Computed values

compound, symmetry, case, experimental value, functional, remark, result
"amorphous WO3 slab with a surface OH density of 4.1 per nm², modeling the native oxide on tungsten", -, "reaction Hf(NO3)4 → Hf(NO3)3* + NO3*, 1.46 nm² of surface per supercell", -, rev-vdW-DF2//r2SCAN+rVV10, not checked against measurements; one patch of a glass that a learned potential made, "ΔE_rxn (separated reactants → adsorbed products, surface annealed) -1.05 eV"
gas-phase reaction ZrCl3(NiPr2) → ZrCl3(NHiPr) + propene, -, -, -, ωB97M(2)//PBE0-D3(BJ), not checked against measurements, enthalpy of activation at 298 K (one step) 274.7 kJ/mol
Al-terminated RuAl(100) with one Ru atom 1.3 Å below the surface replaced by Cu, -, -, -, RPBE on rescaled rev-vdW-DF2 geometries, the same calculation in rev-vdW-DF2 missed its lab check on pure metals, "ΔE_sub (Cu from Cu(s), Ru to Ru(s)) 0.77 eV; energy change on moving the impurity to this site from an equivalent site 4.3 Å below the surface 0.57 eV"
low-density amorphous InGaZnO4 (5.53 g/cm³), -, "In atom (bonded to 5 O at 2.06 to 2.29 Å), quenched sample no. 6, free of defects", -, r2SCAN with semicore states, "such values missed their lab check, which had only other elements; a learned potential made the glass", QCC C_Q for In-115 242 MHz
isolated Ne⁰–Kr⁰ atom pair, -, "most stable electronic state found, E = 0 for the dissociated atoms", -, scalar-relativistic MP2, the same calculation in r2SCAN missed its lab check on noble gases' repulsion below 80 eV, interaction energy at a separation of 1 Å 64.71 eV; interaction energy at a separation of 1.1 Å 44.47 eV; interaction energy at a separation of 1.2 Å 31.89 eV; interaction energy at a separation of 1.3 Å 23.42 eV; interaction energy at a separation of 1.4 Å 17.23 eV; interaction energy at a separation of 1.5 Å 12.54 eV
isolated zinc atom adsorbed on the graphene basal plane, -, -, -, transition-state theory on r2SCAN+rVV10, "this method missed its lab check on barriers; the prefactor is assumed, and may be tenfold off; only a scale, as the barrier is under 3 kT", per-path rate constant for hopping in the lowest-barrier direction at 25 °C 4.9e+12 s⁻¹; per-path rate constant for hopping in the lowest-barrier direction at 100 °C 6.5e+12 s⁻¹; per-path rate constant for hopping in the lowest-barrier direction at 250 °C 9.5e+12 s⁻¹; per-path rate constant for hopping in the lowest-barrier direction at 400 °C 1.3e+13 s⁻¹
gaseous SiH3(SMe)⁺, -, "doublet, cation of: (methanethiolato)silane", -, ωB97X-D3(BJ), -, q_Hirshfeld(Si) 0.44 e; Hirshfeld charge q per single-atom H ligand on the central Si -0.01 e; Hirshfeld charge on the methanethiolato ligand 0.60 e; Hirshfeld spin population on the Si atom 0.04; Hirshfeld spin population per terminal H on the central Si 0; Hirshfeld spin population on the methanethiolato ligand 0.93
a Ge dangling bond (backed by two Ge and one O) near the interface of Al2O3 on Ge(001), -, "0.3 Å into the Ge from interface 2, the lower (001) face of Ge against Al2O3, total charge 0, reaction: Ge• + H2 → Ge-H + H", -, HISS, "one path at one site in one model; the released atom ends up bonded, not free; an end point may not be fully relaxed; more than one step, with one saddle converged; not checked against measurements", saddle-point energy relative to the neutral dangling bond and H2 at infinite separation 1.29 eV
gas-phase dissociation InMe3(C2H4)⁻ → InMe3⁻ + C2H4, -, -, -, ωB97M-V//ωB97X-D3(BJ), not checked against measurements, reaction energy for dissociation at 0 K 0.39 eV
cubic wolfram, Im-3m, "freestanding 2.92-nm-thick (110)-oriented thin film, 13 monolayers, 300 K, transport along [1-1-1], projected onto atomic spheres", -, r²SCAN, -, relative contribution of atomic layer 7 from the top to the ballistic conductance 6.5 %
the gas-phase dissociative ionization e⁻ + Al(CF3)Cl → Al(CF3)⁺ + Cl + 2 e⁻, -, -, -, PBE0-D3(BJ)//ωB97X-D3(BJ), not checked against measurements, thermochemical threshold Eth(0 K) 12.02 eV
"mixed H/Br-terminated Si(110), made from the one-H-per-top-Si-atom surface by replacing 4.8 H per nm² with Br", -, "reaction H(surface) + HBr(g) → Br(surface) + H2(g), periodic surface cell, 1.25 nm² in area", -, RPBE//r2SCAN+rVV10, r2SCAN+rVV10 missed its lab check on metals, "coverage-averaged reaction energy, 0 → this coverage -0.48 eV; coverage-averaged reaction energy, 2.4 nm⁻² → this coverage -0.39 eV"
gaseous InMe2(NEt2), -, name: (diethylamido)dimethylindium, -, binary-encounter-Bethe (BEB) theory on Hartree-Fock orbitals with an ωB97M-V threshold, not checked against measurements, total cross section for ionization by electron impact at 8 eV 0.149 Å²; total cross section for ionization by electron impact at 10 eV 0.611 Å²; total cross section for ionization by electron impact at 12 eV 1.43 Å²; total cross section for ionization by electron impact at 15 eV 3.30 Å²; total cross section for ionization by electron impact at 20 eV 8.41 Å²; total cross section for ionization by electron impact at 30 eV 15.7 Å²
orthorhombic CuNi2Ti, Pmmn, axes labelled so that a is shorter than b, "a = 5.067, b = 4.216, c = 4.495 Å (on the paper's own axes)", r²SCAN, -, a-axis length 4.190 Å; length of lattice vector b 5.1359 Å; lattice parameter c 4.3838 Å
gas-phase dissociation SiEt(OMe)3 → SiEt(OMe)2 + OCH3, -, -, -, PBE0-D3(BJ)//ωB97X-D3(BJ), not checked against measurements, bond dissociation energy at 0 K 4.93 eV
gaseous Ni(CO)3, -, name: tricarbonylnickel, -, ωB97M-V//ωB97X-D3(BJ), "not checked against measurements; unsure, as CCSD(T) disagrees; the double hybrid and the other functionals disagree", vertical ionisation energy (VIE) 8.22 eV
amorphous In-Ga-Zn oxide (In:Ga:Zn = 2:1:2), -, "O atom (bonded to 3 In and 1 Ga; 2.44 Å from the defect) at interstitial H (charge -1; as H on metal; nearest metals Zn at 1.7 Å, In at 1.8 Å, In at 2.4 Å, In at 3.1 Å and Zn at 3.6 Å)", -, LAK on r2SCAN geometries, "such values missed their lab check; a learned potential made the glass; usually not the lowest form at this charge; the sign means little, as η is near 1", ¹⁷O quadrupolar coupling constant C_Q 3.31 MHz
amorphous oxide of In and Ga in the atomic ratio 1:5, -, "O atom (bonded to 1 In and 2 Ga; 2.30 Å from the defect) at an O vacancy (charge 0; the missing O was bonded to 1 In and 3 Ga; nearest metals Ga at 1.3 Å, In at 2.2 Å, Ga at 2.4 Å, Ga at 3.0 Å and In at 3.5 Å)", -, HSE06 on r2SCAN geometries, such values missed their lab check; a learned potential made the glass, ¹⁷O quadrupolar coupling constant C_Q 5.25 MHz
"loss of one I atom from adsorbed SiH2I to the Co/Si-terminated CoSi(100) surface, leaving SiH2* and I*", -, -, -, harmonic transition-state theory on RPBE//rev-vdW-DF2, the saddle has no imaginary mode on a rigid slab, "log10(kf/s⁻¹) at 200 °C 10.9; log10(kf/s⁻¹) at 300 °C 11.2; log10(kf/s⁻¹) at 400 °C 11.4; log₁₀(k_−1/s⁻¹), reverse step, per site with θ = 1 for each reacting adsorbate, T = 300 °C 12.2"
the reaction cyclo[CH2CH2CH2CH2CH2CH]* → cyclo[CH2CH2CH2CH2CHCH]* + H* on Rh(111), -, -, -, RPBE//rev-vdW-DF2, -, activation energy from the adsorbed reactant 0.51 eV
SnF4(001), -, "reaction Sn(acac)* + F* + Hacac(g) → Sn(acac)2* + HF(g) at a top Sn atom (originally bonded to 6 F), 1.65 nm² cell", -, RPBE//r2SCAN+rVV10, not checked against measurements, ΔE_rxn for the ligand-uptake step 0.22 eV
a-Si3N4 with 4.3 NH2/nm² and 4.3 NH/nm², -, "reaction N-H* + MoF6 → N-MoF5* + HF, supercell area 1.16 nm², p_gas = 10 Pa", -, transition-state theory on r2SCAN+rVV10, this method missed its lab check on sticking probabilities; a lower path may exist; its edge-sharing tetrahedra may be unusually reactive; one patch of a glass that a learned potential made; the slab has a lower form, Arrhenius activation energy for reaction from the adsorbed state (250 °C) 0.49 eV; log10(A / s⁻¹) for the reaction from the adsorbed state at 250 °C 12.1; log10(k/s⁻¹) from the adsorbed state at 250 °C 7.3; log10 of the backward rate constant (s⁻¹) at 250 °C 10.5; log10 of the fraction of impinging molecules that react at 250 °C -0.2
monoclinic ZrO2, P21/c, "C on O's site next to a vacancy of O, charge -2, on the O site with 4 Zr at 2.15 to 2.27 Å, atom: O with 3 Zr at 2.00 to 2.18 Å, 2.6 Å from the defect", -, r²SCAN, -, net Bader charge on O in the ground state -1.29 e; change in O Bader charge relative to the perfect crystal 0.01 e
monoclinic hafnium(IV) oxide, -, Re replacing Hf (Re_{Hf}), -, G0W0 from r2SCAN + r2SCAN relaxation energies, "spin-orbit coupling matters here, and is left out; less sure for a partly filled d or f shell; the host's gap may be too narrow; not converged with the cell's size; not checked against measurements", (+2/+3) thermodynamic transition level above the valence band edge 1.23 eV